Computed values

In the lab, unstrained MgCu2SiS4 (Pmn21) shows a volume of 18.83 Å³/atom (293 K, diffraction). HSE06 hybrid DFT predicts that wurtz-stannite MgCu₂SiS₄ (+1.5% biaxial strain in the (100) plane) has a volume per atom of 19.2 Å3/atom.

DFT (PBEsol) gives AgCu4NiAl2 (Pm) (on the lattice of AgCu4NiSn2) a calculated VBM–CBM gap of 0.00 eV.

r2SCAN meta-GGA gives trigonal Ni₂PdSn₂ (P3m1, no. 156) a volume per atom of 16.3 Å3/atom.

r2SCAN+D3(BJ)-ATM predicts that tetragonal PdAu₆In (I4/mmm, no. 139) has a density of electronic states g(E) within roughly 0.2 eV on either side of the Fermi level of 0.282 states/eV per atom.